DFT results

GeSi₃ in #42, -1% biaxial strain in the (100) plane
functional: DFT-LDA
volume: 20.9 Å3/atom

TaCuCo₂ in #123
functional: SevenNet-0 (machine-learned potential)
remark: doubtful: it relaxed to a cell whose proportions differ from the given one's by over 8%
ΔEf: -0.03 eV/atom

silver gallium disulfide in #115
functional: HSE06+D3(BJ)
theoretical lowest direct bandgap: 1.853 eV
experimental value: AgGaS2 (chalcopyrite, I-42d): band gap = 2.64 eV

β-elemental tin in #141, -2% biaxial strain in the (001) plane
functional: DFT (PBEsol)
volume: 26.1 Å3/atom
experimental value: unstrained Sn (I41/amd): volume = 27.05 Å³/atom (diffraction)